Simulation summary

formula; space group; system; functional; remark; result; expt.
perovskite KMgF3; Pm-3m; +1.5% uniaxial strain along [110]; PBE+D4; -; V/N 13.5 Å³/atom; unstrained KMgF3 (Pm-3m): volume 12.70 Å³/atom (diffraction)
monoclinic Bi4Se3Te3; Pm; +1.5% biaxial strain in the (001) plane, other dimensions held; HSE06; doubtful: the k-points may have missed a band edge, or a crossing of bands; calculated energy gap 1.15 eV; -
LiF; Fm-3m; at 10 GPa; HSE06@PBE; -; calculated energy gap 12.68 eV; LiF (Fm-3m) at ambient pressure: band gap 14.2 eV (bulk)
wurtzite InP; -; +1.6% uniaxial strain along [1-100]; Vashishta (force field); -; "ΔE vs. the undeformed cell 1.643 meV atom⁻¹; σ (uniaxial, tension positive) 1.259 GPa"; -
CsPbCl3; Amm2; -; PBE; -; calculated energy gap 2.20 eV; -
rhombohedral AlFe3O6; R3; -; HSE06; -; largest local spin magnetic moment μ_spin 4.162 μB; -
GaAlPSb; I212121; +5.4% shear strain between [100] and [001]; PBEsol; doubtful: the gap is so narrow that the bands may be inverted; electron effective mass 0.08 m₀; -
trigonal InAlN2; P3m1; +0.5% uniaxial strain along [0001]; MACE-MPA-0 (machine-learned potential); without LO-TO splitting; highest optical phonon frequency at Γ 701 1/cm; -
monoclinic SiCO4; Cc; -; RPBE; doubtful; direction-averaged hole mass mh (harmonic mean) 4.481 m₀; -
TiO2; P3121; -; PBEsol; -; "unit cell dimension a 5.712 Å; c 6.273 Å; crystal density 2.245 g/cm^3; mean nearest-neighbor separation 1.808 Å; minimum first-shell distance around Ti 1.808 Å; maximum distance from Ti to its first-shell neighbors 1.808 Å"; TiO2 (phase not stated): density 4.17 g/cm³
cubic KI; Pm-3m; -; PBE+SOC; -; calculated energy gap 3.19 eV; KI (rocksalt, Fm-3m): band gap 6.0 eV
delafossite AgInO2; -; -; r²SCAN; -; "Hill shear modulus 31.76 GPa; E_Hill 87.94 GPa; elastic modulus C11 180.7 GPa; elastic modulus C12 75.43 GPa; elastic modulus C13 86.96 GPa"; -